NaH4AsO5 in P21/m, #11 | HSE06 hybrid DFT | calculated widest gap near the Fermi level: 6.054 eV | calculated gap between filled and empty levels: 6.054 eV
InAl9Sb10 in P1, #1, magnesium substituting for aluminum (site 9 of 9), site fraction 1/18 | r2SCAN+D3(BJ)-ATM | calculated widest gap near the Fermi level: 1.258 eV | calculated gap between filled and empty levels: 0.000 eV
Ga4AlAs2Sb3 in Cm, #8, neutral gallium monovacancy (next to 1 As and 3 Sb), 30-atom supercell | HSE06 hybrid DFT | calculated widest gap near the Fermi level: 0.201 eV | calculated gap between filled and empty levels: 0.000 eV
NaMg2AlS4 in I-42m, #121, neutral antisite magnesium on the sodium sublattice, 64-atom supercell | DFT (PBEsol) | calculated widest gap near the Fermi level: 3.154 eV | calculated gap between filled and empty levels: 0.000 eV
Sc5InGaN7 in R3m, #160, titanium substituting for scandium (site 3 of 5), 20% Ti doping | HSE06 hybrid DFT | calculated widest gap near the Fermi level: 0.384 eV | calculated gap between filled and empty levels: 0.000 eV
Ra2ScCuO4 in P4/mmm, #123, manganese substituting for scandium, site fraction 1/4 | DFT (PBEsol) | calculated widest gap near the Fermi level: 1.454 eV | calculated gap between filled and empty levels: 1.454 eV
alpha-As2Te3, beryllium substituting for arsenic (6-fold site), site fraction 1/12 | SOGGA11 | calculated widest gap near the Fermi level: 0.360 eV | calculated gap between filled and empty levels: 0.000 eV; vs expt.: undoped As2Te3 (monoclinic, C2/m): band gap 1.0 eV (0 K)
Cs3CdCl5 in I4/mcm, #140, indium substituting for cadmium, site fraction 1/4 | HSE06 hybrid DFT | calculated widest gap near the Fermi level: 2.491 eV | calculated gap between filled and empty levels: 1.193 eV | net spin moment of the cell: 1 μB | largest spin moment on one atom: 0.310 μB
K2YSbTe4 in P2/m, neutral Y-on-Sb antisite, 32-atom cell | sX-LDA | calculated widest gap near the Fermi level: 1.819 eV | calculated gap between filled and empty levels: 1.819 eV
geikielite (MgTiO3), tellurium substituting for titanium, site fraction 1/8 | HSE06 hybrid DFT | calculated widest gap near the Fermi level: 2.943 eV | calculated gap between filled and empty levels: 2.943 eV; vs expt.: undoped MgTiO3 (R-3): band gap 3.7 eV (298 K)
Ca2Nb2O7 in Fd-3m, Te substituting for Ca, 1 in 8 | DFT (PBEsol) | calculated widest gap near the Fermi level: 1.448 eV | calculated gap between filled and empty levels: 0.186 eV; vs expt.: undoped Ca2Nb2O7 (phase not stated): band gap 4.3 eV (powder)
GeSb2Te4 in R3m, #160 | sX-LDA | calculated widest gap near the Fermi level: 0.312 eV | calculated gap between filled and empty levels: 0.312 eV
Pb4S2SeTe in Pm, #6, neutral selenium monovacancy, 32-atom supercell | HSE06 hybrid DFT | calculated widest gap near the Fermi level: 0.430 eV | calculated gap between filled and empty levels: 0.430 eV
Ba3CaTe4 in P2/c, #13 | r2SCAN meta-GGA | calculated widest gap near the Fermi level: 1.958 eV | calculated gap between filled and empty levels: 1.958 eV
Lu3AlO6 in R-3, #148, neutral antisite aluminum on the lutetium sublattice, 40-atom supercell | HSE06 hybrid DFT | calculated widest gap near the Fermi level: 5.893 eV | calculated gap between filled and empty levels: 5.893 eV
Ga2Al2P3As in Pm, #6, neutral native gallium interstitial, 32-atom supercell | DFT-LDA | calculated widest gap near the Fermi level: 0.691 eV | calculated gap between filled and empty levels: 0.000 eV
Sr2SnO4 in Cmce, #64 | r2SCAN+D3(BJ) | calculated widest gap near the Fermi level: 3.761 eV | calculated gap between filled and empty levels: 3.761 eV; vs expt.: optical gap 4.6 eV (roughly, at an unstated temperature, by optical absorption)
CaZnHf2N4 in Cmcm, Lu substituting for Ca, 1 in 4 | SG4 | calculated widest gap near the Fermi level: 0.508 eV | calculated gap between filled and empty levels: 0.000 eV
Cd3S2Te in Cm, #8, selenium substituting for sulfur (site 4 of 4), site fraction 1/12 | HSE06 hybrid DFT | calculated widest gap near the Fermi level: 1.467 eV | calculated gap between filled and empty levels: 1.467 eV
PbSn2Se2Te in P3m1 | HSE06 hybrid DFT | calculated widest gap near the Fermi level: 0.432 eV | calculated gap between filled and empty levels: 0.432 eV
ferroelectric LiNbO3 in R3c | r2SCAN0 | calculated widest gap near the Fermi level: 6.115 eV | calculated gap between filled and empty levels: 6.115 eV; vs expt.: band gap 4.2 eV (trigonal, single crystal)
Ge7Si9 in Cm, #8, phosphorus substituting for silicon (site 7 of 9), 3.7% P doping | GFN1-xTB (tight binding) | calculated widest gap near the Fermi level: 0.322 eV | calculated gap between filled and empty levels: 0.000 eV
Mg2Ga2S5 in P-3m1, #164, neutral hydrogen interstitial, 36-atom supercell | rVV10 | calculated widest gap near the Fermi level: 1.240 eV | calculated gap between filled and empty levels: 0.000 eV
delafossite ScCuO2 in R-3m, #166, rhodium substituting for scandium, site fraction 1/7 | DD-RSH-CAM | calculated widest gap near the Fermi level: 4.442 eV | calculated gap between filled and empty levels: 4.442 eV; vs expt.: undoped ScCuO2 (3-layer polytype, R-3m): optical gap 3.88 eV (powder, UV-vis absorption spectra)
CdZn5S5Se in R3, #146, neutral oxygen interstitial, 24-atom supercell | AM05 | calculated widest gap near the Fermi level: 1.950 eV | calculated gap between filled and empty levels: 1.950 eV
Ba2SrReO6 in R-3, #148, neutral antisite strontium on the barium sublattice, 30-atom supercell | HSE06 hybrid DFT | calculated widest gap near the Fermi level: 2.070 eV | calculated gap between filled and empty levels: 1.258 eV | net spin moment of the cell: 1 μB | largest spin moment on one atom: 0.454 μB
B-Nb2O5 in C2/c, #15, zirconium substituting for niobium, site fraction 1/8 | TPSSh | calculated widest gap near the Fermi level: 2.346 eV | calculated gap between filled and empty levels: 1.475 eV | net spin moment of the cell: 1 μB | largest spin moment on one atom: 0.614 μB; vs expt.: Nb2O5 (phase not stated): band gap 3.4 eV (n-type)
MgMnHfSe4 in Imma, #74, bismuth substituting for manganese, site fraction 1/4 | HSE06 hybrid DFT (remark: doubtful: the moment doesn't fit the electron count, so bands are partly filled on this k-mesh) | calculated widest gap near the Fermi level: 0.966 eV | calculated gap between filled and empty levels: 0.000 eV | net spin moment of the cell: 5 μB | largest spin moment on one atom: 4.589 μB
clinopyroxene MgGeO3, nickel substituting for magnesium (site 1 of 2), site fraction 1/8 | DD-r2SCANH | calculated widest gap near the Fermi level: 6.291 eV | calculated gap between filled and empty levels: 6.291 eV | net spin moment of the cell: 2 μB | largest spin moment on one atom: 1.807 μB; vs expt.: undoped MgGeO3 (Pbca): optical gap 5.68 eV (polycrystal, 295 K, diffuse reflectance)
Ba2Se3S in P1, #1 | HSE06 hybrid DFT | calculated widest gap near the Fermi level: 1.729 eV | calculated gap between filled and empty levels: 1.729 eV
β-InSe in P63/mmc, Ga substituting for In, 1 in 16 | r2SCAN+D3(BJ) | calculated widest gap near the Fermi level: 0.916 eV | calculated gap between filled and empty levels: 0.916 eV; vs expt.: InSe (P63/mmc): band gap 1.34 eV (as the energy of the lowest free exciton, at 17 K, by optical absorption, on a single crystal)
Ba2SiSSe3 in P21/m, #11 | PBE0-1/3 | calculated widest gap near the Fermi level: 4.726 eV | calculated gap between filled and empty levels: 4.726 eV